Formula; Space group; Case; Functional; Remark; Result; lab value
Co10CuNi; Cm; -; MS-B86bl; -; "density of states N(E) averaged over approximately EF ± 0.4 eV 0.833 states/eV per atom; spin polarisation of the electronic states near the Fermi level -64.67 %; largest atomic spin magnetic moment 1.784 μ_B"; -
Zr5Mo2; I4/mmm; -; HSE03; -; cell volume per atom 21 Å^3/atom; -
V2MoCrN4; P-6m2; -; vdW-DF3-opt1; -; cell volume per atom 9 Å^3/atom; -
CaCd2P2; P-3m1; -; SevenNet-0 (machine-learned potential); -; cell volume per atom 23 Å^3/atom; volume 22.28 Å³/atom (diffraction)
Rh5TlAl4; P4/mmm; -; PET-OMat-S (machine-learned potential); without LO-TO splitting; highest Γ-point phonon frequency 387 1/cm; -
Au2CdSiS4; Pmn21; -; r²SCAN; doubtful; hole effective mass (harmonic mean over directions) 0.702 m_0; -
TiCr2VC2; P63/mmc; -; PBEsol; -; "ρ 6.043 g cm⁻³; mean NN distance 2.085 Å; unit-cell parameter a 2.849 Å; unit cell dimension c 17.74 Å; ⟨dNN⟩ (V site, 12-fold coordination) 2.749 Å"; -
HgZnO2; I41/amd; -; PBEsol; -; heat of formation -0.7 eV/atom; -
Al6Si5; R-3c; on the lattice of Al6Ge5; PBEsol; -; "elastic stiffness constant C13 33.04 GPa; elastic stiffness constant C33 146.2 GPa; elastic stiffness constant C44 39.32 GPa; ν_VRH 0.231; polycrystalline longitudinal sound velocity 7.308 km/s; transverse acoustic velocity vT in polycrystalline form 4.320 km/s"; -
SrCaAs4O8; Cm; -; r2SCAN+D3(BJ); -; "photon energy at which the absorption coefficient reaches 10 μm⁻¹ 4.149 eV; R(589 nm) 11.78 %; real part of the complex refractive index at 589 nm 2.045; optical extinction coefficient at a wavelength of 589 nm 0.000; real part of the complex refractive index at 193 nm 2.200; optical extinction coefficient at a wavelength of 193 nm 1.019"; -
C30H15IN9; P1; -; rVV10; -; longest I bond length in the first coordination shell 2.112 Å; -
Sn2TiO4; P42/mbc; -3% strain applied along the [110] axis; r²SCAN; -; "hole effective mass (harmonic mean over directions) 0.850 m_0; strain energy Es 5.674 meV atom⁻¹; σ_uniaxial (tensile > 0) -3.739 GPa"; -
ScB4Sb5; I-4; -; HSE06; -; "ρ 5.537 g cm⁻³; mean NN distance 2.352 Å; unit-cell parameter a 8.578 Å; unit cell dimension c 5.682 Å; average distance from the Sb site to its first coordination shell 2.316 Å"; -
Rb3K2LiP2; R-3m; -; r²SCAN; -; electron effective mass 0.21 m_0; -
Mg2RuH6; Fm-3m; -; WC; doubtful; hole effective mass (harmonic mean over directions) 7.998 m_0; -
U2PdC2; I4/mmm; -; LDA; -; lowest zone-center optical phonon frequency (negative if imaginary) 91.67 1/cm; -